Calculations on MgZnSi2N4 [Pc] (+1.8% shear strain between [010] and [001]) with PBE yield a calculated direct band gap of 3.851 eV.

Calculations on Cd₃Be₃SSe₅ [P3m1, trigonal] (-4.5% isotropic strain within the (0001) plane) with HSE06@PBE yield a calculated direct band gap of 1.148 eV.

Calculations on Cs2GeCl3I3 [R3m] (+1.5% uniaxial strain along [0001], other dimensions held) with HSE06 yield a calculated direct band gap of 1.113 eV.

As measured, unstrained ZnO (P63mc) has a band gap of 3.37 eV (powder, 10 K, photoluminescence). With PBEsol+D3, we obtain for rock-salt ZnO ([110] axis strained uniaxially by +2%) a calculated direct band gap of 2.493 eV.

As measured, MnTe (P63/mmc) has a smallest direct gap of 1.3 eV (NiAs type, approximate). Calculations on α-MnTe [P63/mmc] with PBE (remark: doubtful: the gap is so narrow that the bands may be crossed or inverted) yield a calculated direct band gap of 0.530 eV.

Calculations on GeSiN2O [P21] (+2.4% biaxial strain in the (001) plane) with LDA yield a calculated direct band gap of 3.576 eV.

With PBE0@PBE, we obtain for Sn₃S₅Se [P3m1, trigonal] (-1.5% isotropic strain within the (0001) plane) a calculated direct band gap of 2.659 eV.

In the lab, InGaP2 (alloy, F-43m) shows a band gap of 1.9 eV (295 K). Calculations on CuAu-ordered InGaP2 [P-4m2] with HSE06@PBE yield a calculated direct band gap of 1.463 eV.